DFT results

Stillinger-Weber (force field) gives tetragonal ordered Hg$_{0.8}$Zn$_{0.2}$Te (I$\bar{4}$m2) a bulk modulus K of 44 GPa. r2SCAN gives rhombohedral TaScSr$_2$O$_6$ (R$\bar{3}$) a calculated direct gap E$_g$,dir of 4.169 eV. Stillinger-Weber (force field) predicts that rhombohedral ordered ZnSe$_{0.5}$Te$_{0.5}$ (R3m) (+0.5% biaxial strain in the (0001) plane) has an E$_{strained}$ − E$_{unstrained}$ of 0.625 meV/atom and a mean biaxial stress (tension positive) of 0.768 GPa. When unstrained SiO2 (rutile (stishovite), P42/mnm) is measured, the highest zone-centre phonon is 967 cm⁻¹ (Raman scattering). Vashishta (force field) gives beta-tridymite silica (+1.6% uniaxial strain along [0001]) (remark: without LO-TO splitting) a highest phonon wavenumber at q = 0 (without LO–TO splitting) of 554 1/cm. PET-OMAD-S (machine-learned potential) gives PdPt3Ge4 (Pm) (+1.5% biaxial strain in the (010) plane) an E$_{strained}$ − E$_{unstrained}$ of 3.163 meV/atom and a mean biaxial stress (tension positive) of 2.098 GPa. MACE-MPA-0 (machine-learned potential) predicts that trigonal Ga$_2$AlP$_3$ (P3m1) (on the lattice of AlGa2As3) has a bulk modulus K of 48 GPa. Experiment gives Fe3O4 (Fd-3m) a volume of 10.56 Å³/atom (diffraction). PBEsol predicts that cubic ferroferric oxide (Fd$\bar{3}$m) (remark: not the ground state) has a volume of 9.3 Å^3/atom. r2SCAN+rVV10 gives monoclinic CrMoO$_5$S (Pm) (-1.5% biaxial strain in the (001) plane) (remark: without LO-TO splitting) a highest phonon wavenumber at q = 0 (without LO–TO splitting) of 1040 1/cm. r2SCAN gives tetragonal Co$_3$TeF$_{12}$ (I4/mmm) a largest local spin magnetic moment μ$_{spin}$ of 3.170 μB. PBEsol predicts that Mn2 Si2 Sm1 (I4/mmm, tetragonal) (ε_biax = -3% in the (001) plane) has a minimum optical phonon frequency ω$_{min}$ at the Γ point (imaginary modes negative) of 160.9 1/cm. MACE-MPA-0 (machine-learned potential) gives orthorhombic ZnCdGeO$_4$ (Imma) a volume of 11.9 Å^3/atom. PET-MAD-S 1.6 (machine-learned potential) gives cubic SnMgLi$_2$ (Fm$\bar{3}$m) a ΔE$_f$ of -0.37 eV atom⁻¹.